DFT results

crystal  symmetry  expt.  theory  remark  result
cubic SrTiO3  Pm-3m  Poisson's ratio 0.226 (perovskite, cubic, 298 K, Hill average of single-crystal constants, ultrasonic pulse), longitudinal speed of sound 8.03 km/s (perovskite, isotropic aggregate), transverse speed of sound 4.78 km/s (perovskite structure, polycrystal), Debye temperature 689.6 K (perovskite, cubic, 298 K, from elastic constants, Hill average of single-crystal constants, ultrasonic pulse)  GGA-PBE  -  Poisson's ratio (Hill average) 0.236; longitudinal speed of sound in a polycrystal 7.948 km/s; transverse speed of sound in a polycrystal 4.674 km/s; elastic Debye temperature 669.1 K
cubic Rb2S  -  -  r2SCAN+D3(BJ)  -  Poisson's ratio (Hill average) 0.319; longitudinal speed of sound in a polycrystal 3.130 km/s; transverse speed of sound in a polycrystal 1.614 km/s; elastic Debye temperature 159.7 K
zincblende BP  -  Poisson's ratio 0.19, nanoindentation hardness 26 GPa (polycrystal, load 0.5 N, Berkovich nanoindentation), Debye temperature 1025 K (zincblende)  GGA-PBE  -  Poisson's ratio (Hill average) 0.127; Vickers hardness (empirical estimate) 24.42 GPa; longitudinal speed of sound in a polycrystal 11.33 km/s; transverse speed of sound in a polycrystal 7.410 km/s; elastic Debye temperature 1063 K
cubic ZnZrF6  -  -  GGA-PBE  -  Poisson's ratio (Hill average) 0.336; longitudinal speed of sound in a polycrystal 5.953 km/s; transverse speed of sound in a polycrystal 2.960 km/s; elastic Debye temperature 385.2 K
MgCdIn4O8  F-43m  -  GGA-PBEsol  -  Poisson's ratio (Hill average) 0.338; longitudinal speed of sound in a polycrystal 5.711 km/s; transverse speed of sound in a polycrystal 2.824 km/s; elastic Debye temperature 397.2 K
cubic perovskite CaSnO3  -  CaSnO3 (orthorhombic, Pnma): longitudinal speed of sound 6.97 km/s (polycrystal), transverse speed of sound 4.02 km/s (polycrystal)  optB88-vdW  -  Poisson's ratio (Hill average) 0.246; longitudinal speed of sound in a polycrystal 7.054 km/s; transverse speed of sound in a polycrystal 4.094 km/s; elastic Debye temperature 568.3 K
cubic perovskite CsCaF3  Pm-3m  -  r²SCAN  -  Poisson's ratio (Hill average) 0.264; longitudinal speed of sound in a polycrystal 4.857 km/s; transverse speed of sound in a polycrystal 2.752 km/s; elastic Debye temperature 344.6 K
Cs2NaInCl6  Fm-3m  -  r²SCAN  -  Poisson's ratio (Hill average) 0.257; longitudinal speed of sound in a polycrystal 3.460 km/s; transverse speed of sound in a polycrystal 1.980 km/s; elastic Debye temperature 212.1 K
rocksalt ScN  Fm-3m  Debye temperature 721 K  r²SCAN  -  Poisson's ratio (Hill average) 0.188; longitudinal speed of sound in a polycrystal 10.13 km/s; transverse speed of sound in a polycrystal 6.281 km/s; elastic Debye temperature 914.3 K
half-Heusler ScPdSb  -  -  GGA-PBE  -  Poisson's ratio (Hill average) 0.301; longitudinal speed of sound in a polycrystal 4.787 km/s; transverse speed of sound in a polycrystal 2.553 km/s; elastic Debye temperature 305.0 K
Mg3GaAs  Pm-3m  -  RPBE  -  Poisson's ratio (Hill average) 0.331; longitudinal speed of sound in a polycrystal 4.238 km/s; transverse speed of sound in a polycrystal 2.129 km/s; elastic Debye temperature 239.4 K
rock-salt HfC  Fm-3m  Poisson's ratio 0.18 (298 K), Debye temperature 461 K (NaCl type, 298 K, diffraction, X-ray Debye-Waller factors)  DFT-LDA  -  Poisson's ratio (Hill average) 0.201; longitudinal speed of sound in a polycrystal 6.396 km/s; transverse speed of sound in a polycrystal 3.913 km/s; elastic Debye temperature 562.2 K
rutile HfO2  -  HfO2 (phase not stated): Poisson's ratio 0.2  GGA-PBE  doubtful  Poisson's ratio (Hill average) 0.289; longitudinal speed of sound in a polycrystal 6.196 km/s
cubic CsPbCl3  Pm-3m  Poisson's ratio 0.373 (cubic perovskite, single crystal, 323 K, isotropic Hill average from single-crystal elastic constants, ultrasonic pulse), longitudinal speed of sound 2.594 km/s (cubic perovskite, single crystal, 323 K, isotropic Hill average from single-crystal elastic constants, ultrasonic pulse), transverse speed of sound 1.166 km/s (cubic perovskite, single crystal, 323 K, isotropic Hill average from single-crystal elastic constants, ultrasonic pulse), Debye temperature 119 K (cubic perovskite, 323 K, from elastic constants, from Hill average velocities, pulse ultrasonic elastic constants)  PBE+D3  -  Poisson's ratio (Hill average) 0.303; longitudinal speed of sound in a polycrystal 3.258 km/s; transverse speed of sound in a polycrystal 1.731 km/s; elastic Debye temperature 173.7 K
cubic PbTiO3  Pm-3m  PbTiO3 (tetragonal perovskite, P4mm): Poisson's ratio 0.2; PbTiO3 (P4mm): Debye temperature 337 K (polycrystal, calorimetric, specific heat)  DFT-LDA  -  Poisson's ratio (Hill average) 0.281; longitudinal speed of sound in a polycrystal 6.356 km/s; transverse speed of sound in a polycrystal 3.507 km/s; elastic Debye temperature 512.2 K
simple cubic As  -  As (R-3m): Debye temperature 282 K (calorimetric, crystalline)  r²SCAN  doubtful  Poisson's ratio (Hill average) 0.278; longitudinal speed of sound in a polycrystal 4.940 km/s; transverse speed of sound in a polycrystal 2.739 km/s; elastic Debye temperature 335.5 K